Computed values

As measured, Bi2Te1.5S1.5 (alloy, R-3m) has a band gap of 0.2 eV (ARPES at 10-80 K). hybrid DFT (HSE06) gives ordered Bi2Te1.5S1.5 [Cm] a calculated smallest direct gap of 0.64 eV.
DFT (r2SCAN) predicts that Fe5Ga3(110) surface [Cmmm] has a WF of 4.5 eV.
r2SCAN, from the optical spectrum gives TaRu3 [P-6m2] a Drude plasma frequency of 6.19 eV.
hybrid DFT (HSE06) gives Cu2CdSnTe2S2 [Fmm2] a formation enthalpy of -0.4 eV per atom.
r2SCAN+rVV10, with independent particles predicts that CaPd6Sn4 [P-6m2] has an optical constant k of the film at 365 nm of 2.29 and a Re(ñ) of the film at 365 nm of 1.85.
DFT (r2SCAN) gives LiCd3 [P63/mmc] an average volume per atom of 20 A^3/atom.
r2SCAN+rVV10 predicts that ordered Mg0.5Zn0.5S [Pna21] (temperature: 300) has a maximum directional lattice thermal conductivity at 300 K from the Boltzmann transport equation with r2SCAN of 13.48 W m⁻¹ K⁻¹, an isotropic average of the lattice thermal conductivity tensor at 300 K without isotopic disorder (phonon Boltzmann equation, r2SCAN meta-GGA) of 13.23 W m⁻¹ K⁻¹, a four-phonon scattering rate of heat-carrying phonons normalized to their total rate at 300 K (Boltzmann equation, r2SCAN functional) of 9.3 %, a phonon mean free path at 50% cumulative lattice thermal conductivity at 300 K (BTE, r2SCAN) of 195.0 nm, a lattice thermal conductivity along the a axis at 300 K from the Boltzmann transport equation with r2SCAN of 12.30 W m⁻¹ K⁻¹ and a lattice thermal conductivity along the b axis at 300 K (BTE, r2SCAN) of 12.65 W m⁻¹ K⁻¹.
As measured, CaSc2O4 (Pnma) has a volume of 11.80 Å³/atom (diffraction). DFT (r2SCAN) predicts that calcium scandate (CaSc2O4) [Fd-3m] has an average volume per atom of 13 A^3/atom.
isotropic Eliashberg theory in r2SCAN gives Ta2V3Si [P63/mmc] a r2SCAN superconducting transition temperature from isotropic Eliashberg theory of 9.1 K.
DFT (r2SCAN) predicts that TaNb3In2C2 [P3m1] has an average volume per atom of 16 A^3/atom.
r2SCAN with the gap of HSE06, with independent particles predicts that CsAs3O8 [C2/c] has a largest principal refractive index in the long-wavelength limit of 1.74 and an E_0 (Wemple-DiDomenico model) of 11.5 eV.
r2SCAN+U predicts that LaBi3Ni4O12(001) surface [P1] (remark: may be polar) has a surface energy of 0.9 J/m^2.
DFT (r2SCAN) gives Y3Sb2Te [I4/mmm] a magnetic moment per atom of 0.0 μB per atom.
Experimentally, GeS2 (amorphous) has a shear modulus of 8.9 GPa and a Young's modulus of 20 GPa. DFT-PBEsol gives germanium disulfide-II a modulus of rigidity (G) of 14 GPa and a Young's modulus of elasticity of 34 GPa.
HSE06, intrinsic part, bands filled at 300 K gives Pt2B [P63/mmc] an intrinsic spin Hall conductivity calculated with HSE06 of 1001 ħ/e S/cm and a collinear spin Hall conductivity from HSE06 with spins parallel to the spin current of 872 ħ/e S/cm.
phonons at Γ and the response to a field (r2SCAN) gives ordered Mg0.75Cd0.25O [Pmn21] an ε_s (AMSET input) of 6.6 and an effective polar phonon energy of 73 meV.